DFT results

delafossite silver aluminate (R-3m), +0.75% biaxial strain in the (10-10) plane by GGA-PBEsol => volume 11.1 Å³/atom; vs measured: unstrained AgAlO2 (P63/mmc): volume 11.09 Å³/atom (diffraction)
ordered Ge0.5Si2.5C (Amm2), at 3 GPa by GGA-PBEsol => density of states within about 0.2 eV of the Fermi level 0.158 states/eV per atom
K4Na4OSSe2 (I4mm) by r2SCAN meta-GGA (remark: doubtful) => hole mass (harmonic mean over directions) 2.023 m_e
L12 Ni3Pd by GGA-PBEsol => bulk modulus 219 GPa
MgCl2 (magnesium chloride) (P63mc) by rev-vdW-DF2 => volume 22.2 Å³/atom; vs measured: MgCl2 (P-3m1): volume 22.68 Å³/atom (diffraction)
ZnTe (P42/mnm) by HSE06 hybrid DFT => calculated band gap 2.24 eV; vs measured: ZnTe (sphalerite, F-43m): band gap 2.2 eV
CaCdF2H2O2 (Pm) by r2SCAN meta-GGA (remark: doubtful) => hole mass (harmonic mean over directions) 2.443 m_e
BaI6K2Sn (R3), +1.6% uniaxial strain along [11-20], other dimensions held by r2SCAN meta-GGA => lowest optical phonon at the zone centre (negative if imaginary) 29.40 cm⁻¹
Be2S5SnZn2 (Imm2) by HSE06 hybrid DFT => calculated band gap 0.75 eV
BaPt3Si2 (P6/mmm) by PET-OMat-S (machine-learned potential) => lowest optical phonon at the zone centre (negative if imaginary) -32.91 cm⁻¹
HfSe2SnTe2 (P-3m1) by r2SCAN+D3(BJ) => density of states within about 0.2 eV of the Fermi level 0.136 states/eV per atom
Al5P3Se3 (Pmm2) by GGA-PBEsol (remark: doubtful) => mean electron mass 0.37 m_e